Crystal & Symmetry & lab value & Theory & Result \\
\hline
La3PdSb2 (lanthanum palladium antimonide) & #62 & - & r²SCAN & D_calc 7.05 g/cm^3; E_compound − E_competing phases 99 meV per atom; E_coh 4.70 eV per atom; total DOS at the Fermi energy 0.73 per eV per atom \\
2H-AgInO2 & - & AgInO2 (R-3m): optical gap 2.1 eV (from a Tauc plot, at an unstated temperature, by diffuse reflectance, on a powder) & evGW0 & calculated band gap Eg 1.99 eV \\